DFT results

Calculations on BiScKCsSe4 (space group P2/m, #10) with PBEsol yield a polycrystalline transverse sound velocity of 2.066 km/s and a Debye temperature derived from elastic moduli of 222.0 K.
Calculations on trigonal NbLiO3 (+2.4% uniaxial strain along [0001], other dimensions held) with PBEsol yield an energy difference ΔE with respect to the unstrained lattice of 4.277 meV atom⁻¹ and a uniaxial tensile stress (negative in compression) of 5.340 GPa.
With vdW-DF2, we obtain for Ir3Cr (space group Pm-3m, #221) an average DOS within approximately ±0.2 eV of the Fermi level of 0.858 states/eV per atom, an average Fermi velocity of 5.213 10⁵ m/s, a spin polarization P close to the Fermi level of 37.83 % and a largest on-site spin moment of 2.238 μ_B.
With HSE06, we obtain for Sr2Ir2CdSi (space group P4mm) an average DOS within approximately ±0.4 eV of the Fermi level of 0.165 states/eV per atom.
With LDA, we obtain for wurtzite BP (space group P63mc) (-1% biaxial strain in the (0001) plane) an energy difference ΔE with respect to the unstrained lattice of 3.743 meV atom⁻¹ and a mean in-plane normal stress in the tension-positive convention of -5.117 GPa.
Calculations on AlCo2Ti2 (space group Immm, #71) with vdW-DF3-opt1 yield an average DOS within approximately ±0.2 eV of the Fermi level of 0.690 states/eV per atom.
Calculations on α-AlAgO2 (-1.5% biaxial strain in the (10-10) plane) with mTASK yield a computed E_g^dir of 3.828 eV.
With MS-PBEl, we obtain for TaNb2Ga (space group P4/mmm) a computed band gap of 0.00 eV.
Calculations on Hf2MoPt (space group P4/mmm) with MACE-MPA-0 (machine-learned potential) yield a cell volume per atom of 18.2 Å³ per atom.
Calculations on LaLuO2 (space group R-3m, #166) with LDA (remark: doubtful) yield an average Fermi velocity of 4.362 10⁵ m/s.
With r2SCAN, we obtain for ZnMgSr2N (space group P4/mmm, #123) a heat of formation of -0.38 eV/atom.
Calculations on CdB2GeO6 (space group R-3, #148) with r2SCAN (remark: without LO-TO splitting) yield a top zone-centre optical mode of 1246 cm^-1.
Calculations on InSnPSe (space group P3m1, #156) with PET-OMAD-S+D3(BJ) (machine-learned potential) yield a second-order elastic constant C44 of 28.47 GPa and a Poisson's ratio (Hill) of 0.260.
With r2SCAN, we obtain for ZnRbSb (space group P63/mmc, #194) a crystallographic density D_x of 4.483 g/cm^3, an average nearest-neighbor distance of 3.034 Å, an a of 4.548 Å, a unit-cell edge length c of 11.28 Å and a mean Rb-site bond distance (CN = 12) of 3.852 Å. In the lab, it shows a = 4.547 Å (single crystal, 100 K, single-crystal X-ray diffraction).
Calculations on Pt2TaSe4STe (space group Cm, #8) with rVV10 yield a compression modulus of 44 GPa.
With PBEsol, we obtain for Ca3LiTlO4 (space group Cm, #8) a harmonic mean of the directional hole effective masses of 1.714 m_e, a Voigt–Reuss–Hill shear modulus of 18.85 GPa, a VRH-averaged elastic modulus E of 51.01 GPa, a Poisson's ratio (Hill) of 0.353 and an aggregate compressional wave velocity V_P of 4.258 km/s.
With PBEsol, we obtain for Sn2Ge3S2Te3 (space group Cm, #8) (remark: without LO-TO splitting) a top zone-centre optical mode of 231 cm^-1.
Calculations on GdKO2 (space group R-3m) with SevenNet-0 (machine-learned potential) yield a heat of formation of -2.50 eV/atom.
Calculations on AlWO4 (space group C2/m, #12) (-0.5% biaxial strain in the (010) plane) with PBEsol yield a cell volume per atom of 9.8 Å³ per atom. Experimentally, unstrained AlWO4 (C2/m) has a volume of 9.78 Å³/atom (diffraction).
Calculations on Li2LaAlO4 (space group I-42m) with PBEsol yield a Voigt–Reuss–Hill shear modulus of 54.62 GPa, a VRH-averaged elastic modulus E of 142.5 GPa, a second-order elastic constant C11 of 244.3 GPa, a second-order elastic constant C12 of 79.55 GPa and a second-order elastic constant C13 of 84.54 GPa.
With HSE06+D3, we obtain for Sr2SCl2 (space group P-3m1) a computed band gap of 4.89 eV.
Calculations on SrCaSn (space group Pnma) with CAM-B3LYP+SOC yield a computed band gap of 3.02 eV.
Calculations on Z-phase CrTaN (space group P4/nmm, #129) (+1% biaxial strain in the (100) plane) with MACE-MPA-0 (machine-learned potential) yield a lowest optical-branch frequency at the BZ center (negative for an imaginary mode) of 73.54 cm^-1.
Calculations on Y2OH4 (space group R-3m) with HSE06 yield a computed band gap of 1.79 eV.
With TASK, we obtain for NbLaO4 (space group P21/c, #14) a computed E_g^dir of 3.088 eV. Experimentally, NbLaO4 (monoclinic fergusonite, C2/c) has a band gap of 4.35 eV (powder, UV-vis diffuse reflectance).
Calculations on Ga3InSb3As (space group Pmm2, #25) (+0.75% uniaxial strain along [100]) with PBEsol yield an energy difference ΔE with respect to the unstrained lattice of 0.373 meV atom⁻¹ and a uniaxial tensile stress (negative in compression) of 0.560 GPa.
Calculations on PbBiO2F (space group P21/m) with SevenNet-l3i5 (machine-learned potential) yield a lowest optical-branch frequency at the BZ center (negative for an imaginary mode) of 55.15 cm^-1.
Calculations on PdPt5Cu2 (space group I4/mmm) with HSE12s yield a cell volume per atom of 14.3 Å³ per atom.
With optPBE-vdW, we obtain for Cu2ZnGeTe4 (space group I-4) (-1.5% biaxial strain in the (001) plane) an energy difference ΔE with respect to the unstrained lattice of 2.417 meV atom⁻¹ and a mean in-plane normal stress in the tension-positive convention of -0.911 GPa.
With HSEsol, we obtain for Pb3MgSeSTe2 (space group Pm, #6) a computed band gap of 1.41 eV.
With LDA, we obtain for PbGeTe4 (space group I422, #97) (remark: without LO-TO splitting) a top zone-centre optical mode of 162 cm^-1.
With r2SCAN, we obtain for GaCd2CuS4 (space group I-4, #82) (on the lattice of CuHg2GaS4) (remark: without LO-TO splitting) a top zone-centre optical mode of 337 cm^-1.